DFT results

We ran HSE06 on a neutral missing O atom (site 8 of 8) in ScAlNb2O8 (Cm, No. 8) (36-atom supercell) and found that its calculated maximum gap around the Fermi energy is 3.190 eV and its calculated HOMO-LUMO gap is 1.776 eV.
We ran r2SCAN on an Al atom occupying a Ge lattice site (site 3 of 3) in SnGe3O8 (Pmmm, No. 47) (substitution level 1/9) and found that its calculated maximum gap around the Fermi energy is 2.108 eV and its calculated HOMO-LUMO gap is 0.000 eV.
We ran CAM-B3LYP on a Hg atom occupying an Ag lattice site (site 2 of 2) in NaScAg2Cl6 (R3, No. 146) (substitution level 1/8) (remark: doubtful) and found that its calculated maximum gap around the Fermi energy is 4.026 eV.
When AlBrI2 (Cm, No. 8) is calculated with r2SCAN+D3(BJ), the calculated maximum gap around the Fermi energy is 2.884 eV and the calculated HOMO-LUMO gap is 2.884 eV.
We ran HSE06 on PdTeO3 (P2_1/m, No. 11) and found that its calculated maximum gap around the Fermi energy is 2.047 eV and its calculated HOMO-LUMO gap is 2.047 eV.
Experimentally, undoped CaSnO3 (R-3) has a band gap of 4.4 eV (powder, optical absorption). We ran PBEsol on a Re atom occupying a Sn lattice site in calcium stannate (CaSnO3) (R-3, No. 148) (substitution level 1/8) and found that its calculated maximum gap around the Fermi energy is 2.338 eV and its calculated HOMO-LUMO gap is 0.388 eV.
We ran r2SCANh on Ba substituting for Cs in Cs2U2O7 (C2/m) (25% Ba) and found that its calculated maximum gap around the Fermi energy is 1.941 eV, its calculated HOMO-LUMO gap is 0.531 eV, its total spin magnetic moment of the cell is 1 μ_B and its largest local magnetic moment (spin contribution) is 0.702 μ_B.
Measurements on CdZn3Se4 (alloy, F-43m) find a band gap of 2.46 eV (film, 15 K, photoluminescence). We ran r2SCANh on a Sb atom occupying a Zn lattice site (site 1 of 2) in CdZn3Se4 (P-4m2, No. 115) (4.17% Sb-doped) (remark: doubtful) and found that its calculated maximum gap around the Fermi energy is 1.552 eV and its total spin magnetic moment of the cell is 1 μ_B.